First-principles data

We ran MS2 on purple plague (AuAl2) and found that its formation energy is -0.44 eV atom⁻¹. When it is measured, the formation enthalpy is -30.2 kcal/mol, or -0.437 eV/atom (298 K). When LuPt4P2 in #136 is calculated with SCAN, the computed band gap is 0.00 eV. We ran DFT-PBE on InAlO2 in R-3m and found that its DOS near E_F (about ±0.2 eV) is 0.116 states/eV per atom. We ran PET-OMat-S (machine-learned potential) on Ag2ZnHgAs2S6 in #1 and found that its volume is 22.8 Å3/atom. When ScInAl2O6 in P-3m1 is calculated with DFT-PBEsol, the length of lattice vector a is 3.240 angstrom, the cell parameter along the c axis is 11.70 angstrom, the ρ_calc is 4.836 g/cm^3, the mean NN distance is 1.925 angstrom, the minimum first-shell coordination distance d_min of Al is 1.860 angstrom and the distance from aluminum to the furthest atom in its first coordination sphere is 1.888 angstrom. We ran DFT-PBEsol on ZrO2 in P42/nmc (+2% uniaxial strain along [110]) and found that its length of lattice vector a is 3.614 angstrom, its cell parameter along the c axis is 5.163 angstrom, its ρ_calc is 6.070 g/cm^3, its mean NN distance is 2.083 angstrom, its minimum first-shell coordination distance d_min of Zr is 2.083 angstrom and its distance from zirconium to the furthest atom in its first coordination sphere is 2.083 angstrom. In the lab, unstrained ZrO2 (P42/nmc) shows a = 3.596, c = 5.177 Å (diffraction). In the lab, unstrained ZrO2 (tetragonal, P42/nmc) shows a density of 6.1 g/cm³ (high-temperature form). We ran Tersoff (force field) on diamond cubic Si in #227 and found that its G_Hill is 51.68 GPa, its isotropic Young's modulus in the Voigt–Reuss–Hill (VRH) scheme is 131.8 GPa, its elastic stiffness coefficient c11 is 142.5 GPa, its elastic stiffness coefficient c12 is 75.40 GPa, its elastic stiffness coefficient c44 is 69.02 GPa and its Poisson's ratio (Hill) is 0.275. Experimentally, it has a shear modulus of 64.1 GPa, a Young's modulus of 160 GPa (diamond), a C11 of 165 GPa (diamond, Brillouin scattering of the LA mode), a C12 of 63.9 GPa (diamond, single crystal, pure), a C44 of 79.6 GPa (diamond, single crystal, pure) and a Poisson's ratio of 0.27 (298 K). We ran DFT-PBEsol on an atomically thin sheet of Sn2Ge2Se5S3 (+2.4% biaxial strain in its plane) and found that its electron effective mass is 0.38 m0. When ZnPbCl6 in #148 is calculated with DFT-PBE, the volume is 25.8 Å3/atom. We ran DFT-r2SCAN on CsLiCoF4 in #14 and found that its maximum spin magnetic moment on a single atom is 2.710 μ_B. When Cu2AsBr in #156 (+3% uniaxial strain along [11-20]) is calculated with DFT-PBEsol, the DOS near E_F (about ±0.2 eV) is 0.343 states/eV per atom, the average band velocity magnitude at E_F is 5.197 10⁵ m/s, the total energy per atom referenced to zero strain is 0.982 meV atom⁻¹ and the uniaxial stress (+ tensile, − compressive) is 0.553 GPa. We ran DFT (LDA) on Au4C3 in #166 and found that its ρ_calc is 14.21 g/cm^3, its mean NN distance is 2.077 angstrom, its length of lattice vector a is 3.185 angstrom, its cell parameter along the c axis is 32.87 angstrom and its ⟨d_NN⟩ (Au site, 4-fold coordination) is 2.251 angstrom. When NbSnS4 in #187 is calculated with rVV10, the ρ_calc is 4.375 g/cm^3, the mean NN distance is 2.579 angstrom, the length of lattice vector a is 3.514 angstrom, the cell parameter along the c axis is 12.06 angstrom and the ⟨d_NN⟩ (Sn site, 6-fold coordination) is 2.617 angstrom. We ran DFT (LDA) on Mn3RhN in #221 (remark: doubtful: a missing or small moment may come from starting with too little spin, or none) and found that its volume is 10.0 Å3/atom. We ran DFT-PBEsol on Ni3Cu4 in C2/m (+1.5% uniaxial strain along [010]) and found that its computed band gap is 0.00 eV. When Sn4As3 in #166 is calculated with PET-OMat-S (machine-learned potential), the volume is 26.3 Å3/atom. Measurements on it find a volume of 24.76 Å³/atom (diffraction). We ran DFT-PBE on Pb3ZrTi2O9 in #164 and found that its bulk modulus K is 118 GPa. When VWO5 in #31 is calculated with DFT-HSE06, the maximum spin magnetic moment on a single atom is 1.010 μ_B. We ran PET-OMat-S (machine-learned potential) on CuGaO2 in #33 (-1.5% biaxial strain in the (100) plane) and found that its total energy per atom referenced to zero strain is 2.861 meV atom⁻¹ and its average in-plane stress (σ_xx + σ_yy)/2 (tensile > 0) is -2.492 GPa. We ran DFT-r2SCAN on an atomically thin sheet of Cr2I2ClBr3 (+1% biaxial strain in its plane) and found that its magnetic moment is 0.75 μ_B/atom. When ZrSe2 in #225 is calculated with DFT-PBE, the volume is 24.0 Å3/atom. When an atomically thin sheet of MoReTe4 (+0.8% uniaxial strain along a shortest lattice vector) is calculated with DFT (LDA), the DOS near E_F (about ±0.2 eV) is 0.354 states/eV per atom. When RbTlO in P4/nmm is calculated with revPBE+D3(BJ) (remark: doubtful: it relaxed to a cell whose proportions differ from the given one's by over 8%), the elastic stiffness coefficient c44 is -3.38 GPa. We ran DFT-r2SCAN on BaSrZr2O6 in #225 (remark: doubtful: it includes the strain energy of another functional's geometry) and found that its formation energy is -3.62 eV atom⁻¹. When CaCdAsI in Pmm2 (+1% uniaxial strain along [001]) is calculated with DFT-PBEsol, the volume is 37.3 Å3/atom. We ran SevenNet-0 (machine-learned potential) on CdZn2P2 in #111 and found that its volume is 20.6 Å3/atom. We ran MACE-MPA-0+D3(BJ) (machine-learned potential) on InGa3TeSe3 in #156 (at 3 GPa) (remark: without LO-TO splitting) and found that its highest phonon wavenumber at q = 0 (without LO–TO splitting) is 297 cm-1. We ran DFT-PBEsol on fluorite-type PtSn2 in #225 and found that its ρ_calc is 10.73 g/cm^3, its mean NN distance is 2.790 angstrom, its length of lattice vector a is 6.444 angstrom and its ⟨d_NN⟩ (Sn site, 4-fold coordination) is 2.790 angstrom. Experiment gives it a = 6.42 Å (fluorite, 298 K). When InGaSe2 in #123 is calculated with DFT-PBE, the computed band gap is 0.00 eV. We ran MACE-MPA-0 (machine-learned potential) on La2O3 in #191 (+2% biaxial strain in the (0001) plane) and found that its total energy per atom referenced to zero strain is 9.382 meV atom⁻¹ and its average in-plane stress (σ_xx + σ_yy)/2 (tensile > 0) is 3.216 GPa. We ran DFT-PBEsol on V2MoRu in Fm-3m (at 4.5 GPa) and found that its DOS near E_F (about ±0.2 eV) is 0.518 states/eV per atom. We ran DFT-r2SCAN on B2NAs in #115 (-1% biaxial strain in the (110) plane) and found that its volume is 9.4 Å3/atom.